Within r2SCAN, Hf3CN2 [P21/m] is found to have a unit-cell parameter a of 5.584 Å, a b lattice parameter of 3.221 Å and a c-axis lattice parameter of 7.881 Å.
Aluminum incorporated on the germanium sublattice (AlGe) in GeSi2O6 [C2] (doped with 16.7% aluminum) was studied in PBE, where its unit-cell parameter a equals 8.861 Å, its b lattice parameter equals 5.010 Å, its c-axis lattice parameter equals 5.582 Å, its average distance from the impurity site to the 4 nearest atoms equals 1.757 Å and its relative variation of the volume per atom equals 1.071 %.
Within PBEsol, FeAs2 [Pnnm] is found to have a unit-cell parameter a of 5.259 Å, a b lattice parameter of 5.924 Å, a c-axis lattice parameter of 2.847 Å, a mass density of 7.701 g/cm3, a mean nearest-neighbour (NN) spacing of 2.332 Å and a smallest interatomic separation of 2.332 Å. Experimentally, it has a = 5.3, b = 5.984, c = 2.882 Å (diffraction, on the paper's own axes) and a density of 7.4 g/cm³ (loellingite).
Within r2SCAN+D3(BJ), AsPTe3 [C2/m] is found to have a unit-cell parameter a of 14.54 Å, a b lattice parameter of 3.939 Å, a c-axis lattice parameter of 9.770 Å, a mass density of 5.814 g/cm3, a mean nearest-neighbour (NN) spacing of 2.646 Å and a β (conventional cell) of 93.77 deg.